1. Cs2SrH2F2 in I4/mmm: r2SCAN+rVV10 E_f -1.94 eV/atom
2. zinc-blende gallium antimonide: r²SCAN static dielectric constant 16.8 [experimental value: static permittivity 15.7 (cubic)]
3. Na2S in P63/mmc: r2SCAN+rVV10 atomic volume 19.8 A^3/atom [experimental value: Na2S (Fm-3m): volume 23.39 Å³/atom (diffraction)]
4. K2NaPO4 in I-42m: HSE06 calculated Eg (direct) 5.84 eV
5. tetragonal potassium tetraperoxovanadate (K3V(O2)4) in I-42m, No. 121: r²SCAN E_f -1.43 eV/atom
6. monoclinic Tl4OBr2 in P21/m, No. 11: r²SCAN smallest principal effective mass of holes 0.31 m_e, hole effective mass in the heaviest direction 2.44 m_e, m*_DOS,h 0.79 m_e, VB1–VB2 splitting at the VBM 0.81 eV, minimum splitting between the top two valence bands near the VBM 0.61 eV, energy separation between the VBM and the opposite-spin valence band edge 0.00 eV
7. cubic RhBiS in P213, No. 198: r2SCAN+D4 average electron effective mass 0.93 m_e
8. LiTmCuF6 in P312: r²SCAN (remark: 4f moments left out; the magnetic order is undecided) net magnetization 0.11 Bohr magnetons per atom
9. monoclinic niobium diselenide (NbSe2) in C2/m, No. 12: r2SCAN, from the optical spectrum intraband plasma frequency 2.49 eV [experimental value: NbSe2 (P63/mmc): plasma energy 2.71 eV (in the basal plane, conductivity sum rule to 8)]
10. monoclinic TaBiBa2O6 in C2/m, No. 12: r²SCAN hole effective mass in the heaviest direction 0.49 m_e, m*_DOS,h 0.84 m_e, VB1–VB2 splitting at the VBM 1.69 eV, minimum splitting between the top two valence bands near the VBM 1.44 eV
11. cubic AlCoTcSi in F-43m, No. 216: linear response in PBEsol electron-phonon interaction constant λ 0.26
12. hexagonal ZrHS in P-6m2, No. 187: anisotropic Eliashberg theory in PBEsol anisotropic Eliashberg Tc 32.4 K
13. rhombohedral YHCl in R-3m, No. 166: r2SCAN+rVV10 spectral width of the transparent region above the lowest plasmon frequency 2.17 eV, spectral width of the hyperbolic region 0.24 eV, C* (CIE L*C*h) 4, color coordinate L* 63, a* (CIE 1976 L*a*b*) 2, CIE b* 4
14. tetragonal Al2YB2 in I4/mmm, No. 139: r²SCAN atomic volume 13.2 A^3/atom
15. tetragonal FeTlSe2 in I-42d, No. 122: r²SCAN site magnetic moment (max.) 3.41 μ_B, magnetic polarization J 0.00 T, ferromagnetic stabilization energy relative to the lowest competing magnetic order -480.1 meV per magnetic atom [experimental value: FeTlSe2 (C2/m): ordered moment 2.1 μB (powder, for Fe, neutron diffraction)]
16. rhombohedral Mg5Ca7Te4O24 in R3, No. 146: HSE06 calculated E_gap with SO coupling 5.03 eV